Calculated properties

1. KSnP in No. 186: LAK ΔH_f -0.44 eV/atom
2. NbVW2Ge4Si4 in Pmmm, 1 + 1 superlattice: PET-OMat-S (machine-learned potential) Voigt–Reuss–Hill shear modulus 126.9 GPa, VRH Young's modulus 304.7 GPa, VRH Poisson's ratio 0.200, polycrystalline longitudinal sound velocity 6.262 km s⁻¹, transverse elastic wave velocity in the polycrystal 3.834 km s⁻¹, Debye temperature from elastic wave velocities 515.0 K
3. zinc-blende GaN in F-43m: GLLB-SC theoretical band gap 2.68 eV; vs observed: band gap = 3.23 eV (zincblende, direct, modulated photoreflectance)
4. FeBr2, sheet: DFT (LDA) WF 5.39 eV
5. wurtzite gallium monophosphide in No. 186: DFT-PBE average volume per atom 20.8 Å3/atom; vs observed: GaP (F-43m): volume = 20.24 Å³/atom (diffraction)
6. iron diiodide, nanosheet, bilayer, parallel stacking, I above subsurface I: rev-vdW-DF2 cell length a 3.960 Å, average nearest-neighbor distance 2.803 Å, distance between the outermost atomic planes 9.961 Å, spacing d between monolayer centers in the bilayer 6.716 Å
7. ZrSSe, nanosheet, bilayer, one layer rotated by 180°, Se directly above Zr: DFT (LDA) valence band maximum below the vacuum level 5.87 eV
8. RuPtNi2Si2Ge2 in No. 1, superlattice with 2/2 periodicity: MACE-MPA-0 (machine-learned potential) bulk modulus K 153 GPa
9. ZrTiN2 in No. 164, superlattice with 2/2 periodicity: DFT-PBE crystal density 6.362 g/cm3, average nearest-neighbor distance 2.209 Å, cell length a 3.075 Å, unit cell dimension c 10.65 Å, average distance from Zr to its 6 nearest neighbors 2.260 Å, average distance from Ti to its 6 nearest neighbors 2.179 Å
10. Cd2ZnS3 in No. 156: PBE+D3(BJ) (remark: doubtful: it includes the strain energy of another functional's geometry) ΔH_f -0.72 eV/atom
11. Ti2PdZn in P4/mmm: DFT-PBEsol average volume per atom 15.1 Å3/atom
12. Ti2TaNbCu2Ru2 in No. 47, superlattice with 1/1 periodicity: DFT (r2SCAN) average volume per atom 15.0 Å3/atom
13. cadmium dibromide, nanosheet, two monolayers stacked with a 180° twist, bromine above deeper-lying bromine: HSEsol electron affinity χ 3.88 eV
14. Al in Fm-3m: LAK average volume per atom 15.8 Å3/atom; vs observed: volume = 16.41 Å³/atom (diffraction)
15. potassium aluminium tetrafluoride in No. 119: DFT (r2SCAN) m_e* 0.58 mₑ
16. HfSTe, nanosheet: PBE+D3(BJ) WF 4.73 eV
17. WSiGe in No. 65, superlattice with 1/1 periodicity: DFT (LDA) average DOS within approximately ±0.4 eV of the Fermi level 0.198 states/eV per atom, Voigt–Reuss–Hill shear modulus 179.7 GPa, VRH Young's modulus 423.3 GPa, VRH Poisson's ratio 0.178, polycrystalline longitudinal sound velocity 6.358 km s⁻¹, transverse elastic wave velocity in the polycrystal 3.978 km s⁻¹
18. Pd3CoSeSTe2 in No. 156, superlattice with 1/1 periodicity: DFT (r2SCAN) ΔH_f -0.21 eV/atom
19. MnFeCoNi2 in No. 7, superlattice with 2/2 periodicity: MACE-MPA-0 (machine-learned potential) bulk modulus K 155 GPa
20. In2AlGaP4 in Pm, 1 + 1 superlattice: GFN1-xTB (tight binding) average volume per atom 23.9 Å3/atom
21. Ruddlesden–Popper Li2SrTa2O7 in No. 139: DFT-PBE cell length a 3.977 Å, unit cell dimension c 18.46 Å, crystal density 6.543 g/cm3, average nearest-neighbor distance 2.050 Å, average distance from Ta to its 6 nearest neighbors 1.999 Å; vs observed: a = 3.95, c = 18.2 Å (diffraction)
22. TiSeS in No. 164, superlattice with 4/4 periodicity: rev-vdW-DF2 theoretical band gap 0.00 eV
23. Ta2WCo in No. 225: EAM (force field) VRH Poisson's ratio 0.356, polycrystalline longitudinal sound velocity 3.906 km s⁻¹, transverse elastic wave velocity in the polycrystal 1.847 km s⁻¹, Debye temperature from elastic wave velocities 245.8 K
24. FeW in No. 221, superlattice with 1/1 periodicity: RPBE magnetic moment per atom 0.90 μ_B/atom